At the PBEsol level, the (11-20) surface of HfGa (P-6m2) (10.9 Å film) shows a density of states within about 0.2 eV of the Fermi level of 0.811 states/eV per atom.
According to HSE06@PBE, an InGa2As3(0 1 0) slab (Cmc21) (film thickness 3.5 Å) has an electron affinity of 3.29 eV.
At the PBE level, a substitutional zirconium impurity at the indium site in CdIn2O4 (I41/amd) (1 of 8 replaced) shows a lattice constant a of 6.619 Å, a lattice constant c of 9.375 Å, a mean distance from the doped site to its 6 nearest neighbours of 2.138 Å and a change in volume per atom of 1.102 %.
According to HSE06, a two-dimensional crystal of BiSbTe3 (R3m) (1-layer-thick film) (remark: doubtful) has an electron affinity of 4.32 eV.
According to PBE+D3(BJ), a sheet of HfTe2 (P-3m1) (4 layers) has a density of states within about 0.2 eV of the Fermi level of 0.285 states/eV per atom.
At the PET-OMat-S+D3(BJ) (machine-learned potential) level, Zr3S4Se2 (C2/m) shows a formation energy of -1.56 eV per atom.
At the PBE level, a SnF2(0 0 1) slab (P41212) (film thickness 8.5 Å) shows a mean distance to the nearest neighbour of 2.109 Å, a distance between the film's outermost nuclei of 7.024 Å and a shortest distance between two atoms of 2.107 Å.
According to PBEsol, a neutral chlorine self-interstitial in Li6ZnCl8 (Fm-3m) (supercell size: 30 atoms, reference: pure elements) has a formation energy of 2.23 eV.
At the MS2 level, AlGaN2 (Cm) shows a calculated band gap of 3.08 eV.
According to PET-OMat-S (machine-learned potential), spinel ZnCr2S4 (Fd-3m) has a volume of 18.1 Å³ per atom. Experiment gives it a volume of 17.72 Å³/atom (diffraction).
At the HSE06 level, a substitutional phosphorus impurity at the sulfur site in a sheet of SnS2 (1 of 24 replaced) (remark: doubtful) shows a calculated widest gap near the Fermi level of 1.244 eV.
At the WC level, Pd5PtGa2 (I4/mmm) (remark: doubtful) shows a density of states within about 0.4 eV of the Fermi level of 0.750 states/eV per atom.
At the MACE-MPA-0 (machine-learned potential) level, Mg2CdZnO4 (P3m1) shows a bulk modulus of 104 GPa.
According to MACE-MPA-0+D3(BJ) (machine-learned potential), Ag4Zn2Si2S7O (P1) has a shear modulus (Hill average) of 14.83 GPa, a Young's modulus (Hill average) of 40.80 GPa, a highest zone-centre vibration of the computed cell of 788.8 cm⁻¹, an energy of mixing from Ag2ZnSiO4 and Ag2ZnSiS4 in the Pc structure of 26.02 meV/atom, a Poisson's ratio (Hill average) of 0.376 and a longitudinal speed of sound in a polycrystal of 4.031 km/s.
According to PBE+D3(BJ), a two-dimensional crystal of Hf2ZrTiS8 (P2/m) (1-layer-thick film) has an electron affinity of 5.56 eV.
According to r²SCAN, a neutral vacant oxygen site in NaNO2 (Imm2) (32-atom supercell) (remark: doubtful) has a largest spin moment on one atom of 0.917 μB.